DFT results

Crystal  Space group  System  observed  Theory  Remark  Result
C4H8CuN2O4  P21/c  -  -  HSE06+D3  -  largest atomic spin magnetic moment 0.705 μ_B
LuV2O6  C2/m  -  -  HSE06  -  largest atomic spin magnetic moment 0.545 μ_B
ludlockite PbFe4As10O22  -  -0.5% biaxial strain in the (001) plane  -  HSE06  not the ground state  largest atomic spin magnetic moment 4.204 μ_B
Sr2CaCoS6  P21/c  -  -  r²SCAN+rVV10  -  largest atomic spin magnetic moment 1.068 μ_B
rosiaite-type NiSb2O6  -  -  NiSb2O6 (P42/mnm): ordered moment = 1.6 μB (for Ni, 1.5 K, neutron powder diffraction)  HSE06  -  largest atomic spin magnetic moment 1.775 μ_B
LiMnPO  Pmma  -  -  PBEsol  -  largest atomic spin magnetic moment 2.411 μ_B
MnSO4  C2/c  -  MnSO4 (orthorhombic, Cmcm): ordered moment = 4.8 μB (for Mn, 4.2 K)  PBEsol  not the ground state  largest atomic spin magnetic moment 4.503 μ_B; median optical excitation energy 10.36 eV
CdCoF5  Immm  spins ferromagnetic  -  HSE06  -  largest atomic spin magnetic moment 3.338 μ_B
beta-O  R-3m  -  -  mBEEF  -  largest atomic spin magnetic moment 0.840 μ_B
Ta2VPd9  P4/mmm  -  -  r2SCAN  doubtful  largest atomic spin magnetic moment 2.385 μ_B
Ag3RuF7  Cm  -  -  LDA  -  largest atomic spin magnetic moment 1.427 μ_B
La2NiSnO6  P4/mmm  at 6 GPa  -  r2SCAN  -  largest atomic spin magnetic moment 1.668 μ_B
VSn2PtS8  P-3m1  spins ferromagnetic  -  r²SCAN+rVV10  -  largest atomic spin magnetic moment 1.349 μ_B
MoO2  C2/m  -  -  HSE06  -  largest atomic spin magnetic moment 1.998 μ_B
ZnCuMo2O8  P-1  -  -  r²SCAN0  -  largest atomic spin magnetic moment 0.782 μ_B
NiSeO3  Pnma  -4.5% biaxial strain in the (001) plane  unstrained NiSeO3 (perovskite, Pnma): ordered moment = 2.11 μB (for Ni, 2.3 K, neutron powder diffraction)  B1WC  not the ground state  largest atomic spin magnetic moment 1.689 μ_B
C30H15IN9  P1  at 4 GPa  -  PBEsol+D3(BJ)  -  largest atomic spin magnetic moment 0.011 μ_B
InMnVF6  P312  -3.6% uniaxial strain along [11-20]  -  PBEsol+U  -  largest atomic spin magnetic moment 4.677 μ_B
CoCu3  Pm-3m  spins up-up-down-down  -  WC  -  largest atomic spin magnetic moment 1.329 μ_B; total energy relative to the calculation initialised with parallel magnetic moments 28.07 meV per Co atom
alpha-TeVO4  -  +1.5% biaxial strain in the (100) plane  -  r2SCAN  -  largest atomic spin magnetic moment 1.042 μ_B; strain energy E_s 3.027 meV atom⁻¹; average in-plane stress (tensile positive) 2.818 GPa
MgMoF6  P-31c  -  -  mBEEF  -  largest atomic spin magnetic moment 1.748 μ_B
Pb2MnZnO2SeS  P3m1  -  -  Hartree-Fock  -  largest atomic spin magnetic moment 4.708 μ_B
LiY2RuO6  C2/m  at 5 GPa  -  WC  -  largest atomic spin magnetic moment 1.851 μ_B
BiTl2FeO6  P1  spins up-up-down  -  r2SCAN  -  largest atomic spin magnetic moment 3.876 μ_B; relative energy ΔE (FM start = 0) -17.92 meV per Fe atom
Mg2MnPN4  Fmm2  -  -  HISS  -  largest atomic spin magnetic moment 3.627 μ_B
PuF3  P63/mmc  +2.4% uniaxial strain along [11-20]  -  r2SCAN  -  largest atomic spin magnetic moment 4.992 μ_B
Na2AlNiO4  P2/m  at 6 GPa  -  r²SCAN0  not the ground state  largest atomic spin magnetic moment 0.999 μ_B
C4H14Br2CoN2O6  P21/c  -  -  HSE06  -  largest atomic spin magnetic moment 2.708 μ_B
LiLu2FeO6  R-3  spins up-up-down  -  PBEsol  -  largest atomic spin magnetic moment 2.289 μ_B; relative energy ΔE (FM start = 0) -14.97 meV per Fe atom
MnPdSeS3  Cm  +0.8% uniaxial strain along [010]  -  HSE06  -  largest atomic spin magnetic moment 3.564 μ_B
wolframite-type FeNbO4  -  +2% biaxial strain in the (001) plane, other dimensions held  -  HSE06  -  largest atomic spin magnetic moment 4.242 μ_B
Bi3RuMn2O9  C2/m  -  -  HSE06  -  largest atomic spin magnetic moment 3.976 μ_B